First-principles data

Q: What does LDA give for 1T-TaS2 (P-3m1)?
A: The mean density of states in a window of roughly ±0.2 eV centred on E_F is 0.472 states/eV per atom and the Fermi-surface average of v_F is 5.547 10⁵ m/s.

Task: estimate the PBE+D3 result for ordered In0.75Ga0.25Se (Cm) (remark: doubtful: it includes the strain energy of another functional's geometry).
Answer: E_f -0.6 eV atom⁻¹

Q: What does r2SCAN give for Na2MgZnAs2 (P-4m2) (+2% biaxial strain in the (001) plane)?
A: The mean atomic volume is 22 A^3/atom.

Q: What does GFN1-xTB (tight binding) give for ordered W0.75Mo0.25S2 (P-6m2)?
A: The CBM effective mass is 0.89 m₀.

Task: estimate the rVV10 result for W3ReS8 (P-6m2) (at p = 1.5 GPa).
Answer: mean atomic volume 18 A^3/atom

Task: estimate the RPBE+D3 result for ordered Ga0.5Al0.5N (P3m1) (P3m1 configuration, 38% heteroatomic pairs) (remark: doubtful: it includes the strain energy of another functional's geometry).
Answer: energy difference ΔE with respect to the P3m1 arrangement having 25% dissimilar-atom pairs 0.079 meV/atom

Experimentally, unstrained BaZr0.5Ti0.5O3 (alloy, Pm-3m) has a band gap of 3.3 eV (diffuse reflectance).
Q: What does PBE give for ordered BaZr0.5Ti0.5O3 (Pmm2) (-2.25% biaxial strain parallel to (001), zero out-of-plane strain)?
A: The theoretical energy band gap is 2.4 eV.

Task: estimate the PBE result for ordered InGa0.5Al0.5O3 (P-6m2).
Answer: theoretical smallest valence-to-conduction band gap at the same k-point 1.917 eV

Q: What does PBE+D3 give for Li2H2PCl (Amm2) (remark: doubtful: it includes the strain energy of another functional's geometry)?
A: The E_f is -0.7 eV atom⁻¹.

In the lab, GaAlO3 (alloy, R-3c) shows a band gap of 6.45 eV (film, XPS energy-loss onset).
Q: What does HSE06@PBE give for GaAlO3 (R32) (+2.4% uniaxial strain along [0001])?
A: The theoretical smallest valence-to-conduction band gap at the same k-point is 5.378 eV.

Q: What does HSE06 give for ordered Ga0.5Al1.5O3 (R3) (sheared by +2.25% between the [1-100] and [11-20] axes) (remark: doubtful: it includes the strain energy of another functional's geometry)?
A: The E_strained − E_unstrained is 2.035 meV/atom.

Task: estimate the WC result for YAgTe2 (P-421m) ([110] axis strained by +2%, remaining dimensions unchanged).
Answer: theoretical energy band gap 0.8 eV

Q: What does r2SCAN give for ordered Zr0.5Hf0.5N (P4/mmm) (cell parameters taken from ZrTiN2)?
A: The mean density of states in a window of roughly ±0.2 eV centred on E_F is 0.271 states/eV per atom and the Fermi-surface average of v_F is 11.31 10⁵ m/s.

Task: estimate the LDA result for a two-dimensional structure of NbS2.
Answer: average distance from each atom to its closest neighbor 2.449 Å, thickness t measured between outermost atomic centres 3.106 Å, a-axis lattice constant 3.280 Å and ⟨d_NN⟩ (Nb site, 6-fold coordination) 2.449 Å

Q: What does PET-OMAD-S (machine-learned potential) give for In4As3P (P-43m)?
A: The mean atomic volume is 28 A^3/atom.

Task: estimate the r2SCAN result for GaB2P3 (P3m1) (remark: doubtful: it includes the strain energy of another functional's geometry).
Answer: E_f -0.3 eV atom⁻¹

Q: What does PET-OMat-S (machine-learned potential) give for TiNb2CN2 (P-6m2) (remark: without LO-TO splitting)?
A: The maximum zone-center phonon frequency (no LO-TO splitting) is 650 1/cm.

Q: What does LDA give for AgCuAu2 (P4/mmm)?
A: The theoretical energy band gap is 0.0 eV.

Q: What does SevenNet-l3i5 (machine-learned potential) give for FeIr3 (Pm-3m)?
A: The mean atomic volume is 14 A^3/atom.

Q: What does SevenNet-0 (machine-learned potential) give for AuSn2 (Fm-3m) (remark: without LO-TO splitting)?
A: The maximum zone-center phonon frequency (no LO-TO splitting) is 82 1/cm.

Q: What does PBE give for ordered Sc0.875In0.125N (P2/m) (+3% biaxial strain parallel to (001), zero out-of-plane strain)?
A: The m_h* (harmonic average over directions) is 0.429 m₀, the E_strained − E_unstrained is 29.67 meV/atom and the mean biaxial stress (tension positive) is 12.94 GPa.

Task: estimate the PBE result for CsGaOS (Pmm2) (cell parameters taken from CsInOS) (remark: doubtful).
Answer: mean density of states in a window of roughly ±0.2 eV centred on E_F 0.080 states/eV per atom

Q: What does r2SCAN give for GaAl2As3 (Cc) (remark: doubtful: it includes the strain energy of another functional's geometry)?
A: The E_f is -0.6 eV atom⁻¹.

Q: What does PBE+U give for LiCr3Ag4O8 (R-3m)?
A: The net spin moment is 0.5 Bohr magnetons per atom.

Q: What does PW91 give for Na2Te (Fm-3m) (uniaxial [111] strain of +0.8%) (remark: without LO-TO splitting)?
A: The maximum zone-center phonon frequency (no LO-TO splitting) is 157 1/cm.

Q: What does PBEsol give for hexagonal Na3Bi (P63/mmc)?
A: The mean atomic volume is 31 A^3/atom.

Task: estimate the PBEsol result for CsCl-type TiZn.
Answer: mean atomic volume 15 A^3/atom

Task: estimate the r2SCAN result for NbAl5 (P6322) (remark: without LO-TO splitting).
Answer: maximum zone-center phonon frequency (no LO-TO splitting) 378 1/cm

Q: What does GFN1-xTB (tight binding) give for 3C-GeC?
A: The theoretical energy band gap is 3.0 eV.

As measured, unstrained CsCu2Br3 (Cmcm) has a volume of 29.52 Å³/atom (diffraction).
Q: What does PBE give for CsCu2Br3 (Cmcm) ((001) plane strained biaxially by -3.6%)?
A: The mean atomic volume is 31 A^3/atom.

Q: What does optB88-vdW give for Cd2Zr2P3Cl3 (C2/m)?
A: The theoretical smallest valence-to-conduction band gap at the same k-point is 0.798 eV.

Task: estimate the r2SCAN result for CoGa3O6 (R3).
Answer: net spin moment 0.0 Bohr magnetons per atom